Simulation summary

DFT (PBEsol) gives Sb_{Te} (next to 1 Pt and 2 V) in a sheet of platinum vanadium telluride (PtV2Te6) (1/18 substitution) a substitution energy E_sub of 0.8 eV.
HSEsol gives V_{Sn}× in scandium tin oxide (Sc3SnO) (space group Pm-3m, cubic) (35-atom host supercell) an electronic density of states near the Fermi level (within about 0.4 eV) of 0.666 states/eV per atom.
rev-vdW-DF2 gives a vanadium-for-Hf substitution in intermetallic HfZr2Cu (space group P4/mmm, tetragonal) (1/8 substitution) (remark: doubtful: it includes the strain energy of another functional's geometry) a substitution energy E_sub of 1.0 eV.
DFT-LDA predicts that an intermetallic TaRh6Pt5(010) slab (space group Cmmm, orthorhombic) (5.8 Å thick layer) (remark: doubtful: it includes the strain energy of another functional's geometry) has a specific surface energy of 2.7 J/m2.
hybrid DFT (HSE06) gives a (10-10)-oriented film of intermetallic Sc3RhCu2 (film thickness ~8 Å, {211}-oriented with respect to the parent cubic axes, Ni in place of the outermost Cu) a computed band-gap energy of 0.0 eV.
DFT (PBEsol) gives Fe_{Mn} in intermetallic MnPd3Al4 (space group P4/mmm, tetragonal) (1/4 substitution) a lattice parameter a of 2.966 Å, a c lattice constant of 12.31 Å, a mean dopant–neighbour distance over the 8 closest atoms of 2.478 Å and a change in cell volume per atom of -0.359 %.
TM gives MnRu2Sb (space group Fm-3m) an electronic density of states near the Fermi level (within about 0.4 eV) of 0.559 states/eV per atom, a spin polarization near the Fermi level of 91.85 % and a maximum local spin moment of 3.485 Bohr magnetons. Experimentally, it has an ordered moment of 4.4 μB (for Mn, neutron diffraction).
r²SCAN+rVV10 predicts that Zr2N2Se (space group P63/mmc, hexagonal) has a formation energy per atom of -2.0 eV/atom.